DFT results

Crystal	Space group	System	Functional	Remark	Result	observed
zinc-blende SiGe	F-43m	-2.4% biaxial strain in the (001) plane, other dimensions held	GFN1-xTB (tight binding)	without LO-TO splitting	highest-frequency Γ mode without LO–TO splitting 365 cm^-1	Si0.5Ge0.5 (diamond-type random alloy, Fd-3m): highest zone-centre phonon = 490 cm⁻¹ (film, 300 K, Raman scattering)
aluminum	#225	(110) plane strained biaxially by +0.5%	DFT (PBEsol)	-	electronic DOS in a window of about ±0.2 eV centered on the Fermi energy 0.406 states/eV per atom; mean Fermi velocity ⟨v_F⟩ 14.34 10⁵ m/s; free-carrier plasma energy averaged over all directions 12.38 eV; bulk resistivity × MFP, directional mean 5.088 10⁻¹⁶ Ω m²	unstrained Al (Fm-3m): plasma energy = 15.2 eV (from fit of measured dielectric function to free-electron model, optical), product of resistivity and mean free path = 7.6 10⁻¹⁶ Ω m² (single crystal, by Fuchs' model, residual resistivity against thickness)